{"formula": "Hf3ZrGe4Si4", "sg": "C222", "xc": "DFT (PBEsol)", "formation energy from the elements [eV/atom]": -0.59}
{"formula": "WMoS3Te", "sg": "P3m1", "xc": "PBE+D3(BJ)", "a-axis lattice constant [Å]": 3.237, "c [Å]": 24.91}
{"formula": "TaAl", "sg": "Cmmm", "xc": "DFT (LDA)", "theoretical energy band gap [eV]": 0.00, "expt.": "TaAl (phase not stated): band gap = 0 eV (metallic, no gap)"}
{"formula": "Co2Cu", "sg": "P2/m", "xc": "DFT (PBE)", "net spin moment [Bohr magnetons per atom]": 1.10}
{"formula": "CoRh3Ag2Cu2", "sg": "P1", "xc": "MACE-MPA-0 (machine-learned potential)", "shear modulus (VRH average) [GPa]": 51.54, "isotropic Young's modulus in the Voigt–Reuss–Hill (VRH) scheme [GPa]": 138.3, "ω_max(Γ) of the simulation cell [1/cm]": 220.6, "ΔE_mix vs. Cm Co2AgCu and Cm Rh2AgCu [meV atom⁻¹]": -12.57, "ν_H": 0.342, "polycrystalline longitudinal elastic wave velocity v_l [km/s]": 4.565}
{"formula": "PdAu3(100) slab", "sg": "C2/m", "case": "film thickness 14.1 Å", "xc": "DFT (PBE)", "theoretical energy band gap [eV]": 0.00}
{"formula": "Fe3Al2Si3", "sg": "P-1", "case": "Si-site Ga (11-fold site), 1 out of 12", "xc": "DFT (PBEsol)", "a-axis lattice constant [Å]": 4.594, "b-axis length [Å]": 6.247, "c [Å]": 7.400, "⟨d_NN⟩ (dopant site, 11-fold coordination) [Å]": 2.560, "change in average atomic volume [%]": 0.747}
{"formula": "ThIr3B2", "sg": "P6/mmm", "xc": "DFT (r2SCAN)", "near-Fermi-level density of states (DOS, window half-width ≈ 0.4 eV) [states/eV per atom]": 0.349}
{"formula": "MgZn3O4(010) slab", "sg": "Amm2", "case": "film thickness 3.8 Å", "xc": "DFT (LDA)", "remark": "doubtful: the cell's symmetry or starting geometry may have kept it from a lower structure", "surface formation energy [J/m^2]": 3.16}
{"formula": "chalcopyrite CuInSe2", "sg": "I-42d", "xc": "AM05", "theoretical energy band gap [eV]": 0.00, "expt.": "band gap = 1.01 eV (chalcopyrite, quoted experimental gap-composition relation)"}
{"formula": "In2GaTe3", "sg": "P-3m1", "case": "neutral N in an interstitial position, calculated in a cell of 24 atoms", "xc": "DFT (r2SCAN)", "near-Fermi-level density of states (DOS, window half-width ≈ 0.4 eV) [states/eV per atom]": 0.378}
{"formula": "ScCu2InO4", "sg": "P-3m1", "case": "neutral In-on-Sc antisite, 32-atom cell, from the pure elements", "xc": "DFT (PBEsol)", "formation energy [eV]": 5.27}
{"formula": "MgSnO2(010) slab", "sg": "P21/m", "case": "film thickness 7.0 Å", "xc": "DFT (PBEsol)", "IP [eV]": 4.62}
{"formula": "tetragonal LLTO (LiLaTi2O6)", "xc": "HSE03", "theoretical energy band gap [eV]": 3.28}
{"formula": "BAlSb2", "sg": "R3m", "xc": "DFT (r2SCAN)", "V/N [Å^3/atom]": 23.7}
{"formula": "beta-tin(IV) nitride(0001) slab", "case": "film thickness 8.7 Å", "xc": "DFT (PBE)", "electron work function [eV]": 5.72}